HfTiNbCu intermetallic (space group P4mm), using the HfTiNbAu cell parameters
functional: DFT (PBEsol)
mean distance to the nearest neighbour: 2.814 Å
mean distance from the Cu site to its 14 nearest neighbours: 3.032 Å

B2Al3As5 (space group I-4m2)
functional: hybrid DFT (HSE06)
calculated band gap: 1.25 eV

WO2Cl2 (space group Pmc21), -3% biaxial strain in the (100) plane, other dimensions held
functional: r²SCAN+rVV10
remark: without LO-TO splitting
top optical phonon: 1063 cm⁻¹

MoRuP (space group P-62m)
functional: r²SCAN+rVV10
calculated band gap: 0.00 eV
experiment: MoRuP (Pnma): band gap = 0 eV (a metal, no gap)